Calculated properties

rock-salt chromium monoselenide (Fm-3m)
functional: r2SCAN meta-GGA
largest atomic moment: 3.62 μB
magnetisation: 0.00 T
size of the spin polarisation at Fermi level: 0.00 %
lead of parallel spins over the best other order: -14 meV per magnetic atom
measured: CrSe (P63/mmc): ordered moment = 2.9 μB (powder, for Cr, in the basal plane, neutron diffraction)

Cs$_7$KTl$_4$Mn$_4$Br$_{12}$Cl$_{12}$ (C2)
functional: r2SCAN+rVV10
largest atomic moment: 4.26 μB
magnetisation: 0.00 T
lead of parallel spins over the best other order: -37 meV per magnetic atom

Mn2Pd2H (Cmce)
functional: r2SCAN meta-GGA
largest atomic moment: 3.76 μB
magnetisation: 0.00 T
size of the spin polarisation at Fermi level: 0.00 %
lead of parallel spins over the best other order: -69.6 meV per magnetic atom

dititanium trioxide (I-42d)
functional: r2SCAN+U
largest atomic moment: 0.71 μB
magnetisation: 0.42 T
lead of parallel spins over the best other order: 11 meV per magnetic atom